First-principles data

| Formula | Space group | System | Functional | Remark | Valence band maximum below the vacuum level [eV] | experiment |
|---|---|---|---|---|---|---|
| zinc-blende CdTe(110) surface | - | 11.7 Å thick layer | revPBE+D3(BJ) | - | 5.20 | ionisation energy 5.78 eV ((110) face) |
| GeSi₃(100) surface | C2 | slab thickness 10.1 Å, H-passivated | DFT (PBE) | - | 4.25 | - |
| Bi2Sb2SeTe5 | P2/m | sheet, 1 layer | PBE+D3(BJ) | - | 5.13 | - |
| In₂Sb₂TeSe₅ | - | 2D form | hybrid DFT (HSE06) | doubtful | 5.62 | - |
| InAlN₂(112̄0) surface | P3m1 | 8.3 Å thick layer | DFT (PBE) | - | 5.27 | - |
| Cd₂Sn₃O₈(110) surface | C2/m | 10.9 Å thick layer | DFT (PBE) | - | 6.76 | - |
| Mo₄Se₅S₃ | Cm | 2D form, number of layers: 2 | r2SCAN+rVV10 | doubtful | 5.28 | - |
| CuPt-ordered GaAlAs2 | R3m | (11-20) surface, 8.1 Å film | DFT (PBE) | - | 5.18 | - |
| LiO₄Br | - | sulfur incorporated on the bromine sublattice in a sheet, substituted fraction x = 1/4 | DFT (PBE) | - | 8.21 | - |
| Sr₂ScVO₆(100) surface | I4/m | 8.3 Å thick layer | DFT (PBEsol) | - | 6.08 | - |
| Pb₂SSe(112̄0) surface | R3̄m | 4.2 Å thick layer | DFT (PBE) | - | 4.62 | - |
| BiInSb₂Te₆ | Cm | 2D form, thickness 1 layer | PBE+D3(BJ) | doubtful | 4.92 | - |
| SiO₂ | - | thin film exposing the (001) face, t ≈ 9 Å, outermost O atoms replaced with Se | DFT (PBEsol) | - | 6.48 | - |
| 2H-ZnSe(101̄0) surface | - | 14.0 Å thick layer | PBE+D3(BJ) | - | 5.68 | ZnSe (F-43m): ionisation energy 6.82 eV (vacuum-cleaved surface) |
| GaS | R3̄m | 2D form, number of layers: 4 | PBE+D3(BJ) | - | 5.70 | GaS (P63/mmc): ionisation energy 6.5 eV (ultraviolet photoemission in ultrahigh vacuum) |
| Sb₂Se₂Te | R3m | 2D form, number of layers: 2 | HSE06@PBE | doubtful | 4.61 | - |
| Sc₂GaN₃(001) surface | I4/mmm | 13.2 Å thick layer | BLYP | - | 3.23 | - |
| Al2PSb | R3m | (11-20) surface, 10.3 Å film | rSCAN | - | 5.22 | - |
| α-Ga2O3 | R-3c | (0001) surface, 6.7 Å film | AM05 | - | 7.16 | - |
| tetragonal YOCl(100) surface | - | 9.8 Å thick layer | DFT (r2SCAN) | - | 6.22 | - |
| 2H β-GaSe | - | 2D form, number of layers: 2 | r2SCAN+D3(BJ) | - | 5.74 | GaSe (phase not stated): ionisation energy 5.4 eV |
| Cu₃In₂AlO₆(100) surface | C2/m | 7.1 Å thick layer | DFT-LDA | - | 6.03 | - |
| YScCl₆ | R3 | 2D form, thickness 1 layer | hybrid DFT (HSE06) | - | 9.20 | - |
| monoclinic InGaO₃(100) surface | - | 19.0 Å thick layer | HSE06@PBE | - | 7.92 | - |